Computed values

## intermetallic CoTi (Pm3̄m)
DFT-PBEsol results
remark: without LO-TO splitting
highest zone-center phonon frequency: 237 cm-1

## TiO2 (P3121), on the lattice of GeO2
HSEsol results
calculated smallest direct gap: 5.361 eV
experiment: unstrained TiO2 (anatase, I41/amd): smallest direct gap = 3.5 eV

## SbTiNbO₆ (P1̄)
DFT-PBEsol results
hole mass (harmonic mean over directions): 0.931 m_e

## InBPAs (R3m)
revPBE results
lowest optical phonon at the zone centre (negative if imaginary): 72.54 cm⁻¹

## W2S3Se, sheet
DFT-HSE06 results
remark: doubtful
ionization energy: 5.74 eV

## SnSe₂ (stannic selenide), 2D sheet, +2.4% in-plane uniaxial strain perpendicular to the shortest lattice vector
WC results
electron affinity: 5.35 eV

## zinc-blende aluminium antimonide
PW91 results
volume: 30.5 Å³/atom
experiment: volume = 28.86 Å³/atom (diffraction)

## Ta₃SbN₄O₄ (Cm)
LDA+U results
volume: 13.4 Å³/atom

## Sc2In3BN6 (Cm)
DFT-PBE results
mean electron effective mass: 0.27 m_e

## intermetallic Ru₂Co₂CuAl₃ (P2/m), (001) plane strained biaxially by -1.5%
SevenNet-0 (machine-learned potential) results
volume: 12.6 Å³/atom

## TiNbC₂ (titanium niobium carbide) (P4/mmm)
optB88-vdW results
density of states within about 0.2 eV of the Fermi level: 0.322 states/eV per atom
mean Fermi velocity: 6.336 10⁵ m/s

## CuAlS₂ (copper aluminium disulphide) (Amm2)
DFT (LDA) results
formation energy: -0.63 eV/atom

## GaScAl₂O₆ (gallium scandium aluminum oxide) (R3)
AM05 results
hole mass (harmonic mean over directions): 1.633 m_e

## HfSn₃O₈ (hafnium tin oxide) (P2/m), (001) plane strained biaxially by -1.2%
DFT-PBEsol results
volume: 12.2 Å³/atom

## SnGeSi4N8 (Pm)
GFN1-xTB (tight binding) results
bulk modulus: 137 GPa

## KLaTi2O6 (Amm2)
SevenNet-l3i5+D3(BJ) (machine-learned potential) results
formation energy: -3.14 eV/atom

## GaIn₅Te₄Se₂, 2D sheet
DFT-PBEsol results
lattice constant a: 4.144 Å
lattice constant b: 21.42 Å
mean distance to the nearest neighbour: 2.676 Å
height between the outermost atoms: 5.694 Å
shortest distance from Se to its first shell of neighbours: 2.474 Å
longest distance from Se to its first shell of neighbours: 2.670 Å

## LiLaVAs2 (Pmmm), +3.6% biaxial strain in the (100) plane, other dimensions held
DFT-PBEsol results
density of states within about 0.2 eV of the Fermi level: 0.692 states/eV per atom
spin polarisation near the Fermi level: 26.55 %
largest spin moment on one atom: 1.866 μB
mean in-plane stress, positive in tension: 4.751 GPa

## MgCoO₂ (magnesium cobalt oxide) (Pmmm)
DFT (LDA) results
lattice constant a: 2.852 Å
lattice constant b: 2.969 Å
lattice constant c: 4.156 Å
density: 5.437 g/cm³
mean distance to the nearest neighbour: 2.059 Å
shortest distance from Mg to its first shell of neighbours: 2.059 Å

## Sn₃Ge₃Se₃TeS₂ (Amm2), under 1 GPa
DFT-PBEsol results
longest distance from Sn to its first shell of neighbours: 3.113 Å
change in volume: -1.991 %

## BPO₄ (boron orthophosphate) (P1), (001) plane strained biaxially by -1%
DFT-PBEsol results
longest distance from O to its first shell of neighbours: 1.650 Å
strain normal to the (001) plane: 0.261 %

## intermetallic MnIrIn₂ (Fm3̄m), under 3 GPa
DFT-PBE results
volume: 17.2 Å³/atom

## BiSe₂ (bismuth diselenide) (P6₃/mmc)
PBE+D3(BJ) results
density of states within about 0.2 eV of the Fermi level: 0.781 states/eV per atom
energy relative to the C2/m structure: 250.1 meV/atom

## AuCuSn2 (P-3m1), +3% biaxial strain in the (0001) plane, other dimensions held
PET-OMat-S (machine-learned potential) results
energy relative to the unstrained cell: 17.82 meV/atom
mean in-plane stress, positive in tension: 4.115 GPa

## WNbTe4, sheet
LDA (VWN) results
density of states within about 0.2 eV of the Fermi level: 0.718 states/eV per atom

## HfTiO₄ (hafnium titanate) (C2/m), (010) plane strained biaxially by +3%
DFT-HSE06 results
calculated smallest direct gap: 4.404 eV

## Sr2TiSnO6 (Fm-3m)
DFT-HSE06 results
calculated band gap: 4.81 eV

## Hg2CuSn (Fm-3m)
DFT-PBEsol results
density of states within about 0.2 eV of the Fermi level: 0.457 states/eV per atom
mean Fermi velocity: 11.66 10⁵ m/s

## MnGeO₂ (P4mm)
rev-vdW-DF2 results
volume: 13.6 Å³/atom

## ScGaBN₃ (P3m1)
HSEsol results
calculated smallest direct gap: 3.447 eV

## Cu2ScGaO4 (P-3m1)
GW (G0W0 from PBE) results
calculated band gap: 1.96 eV

## YLuAl₂O₆ (yttrium lutetium aluminum oxide) (P3̄m1)
DFT-PBE results
volume: 11.7 Å³/atom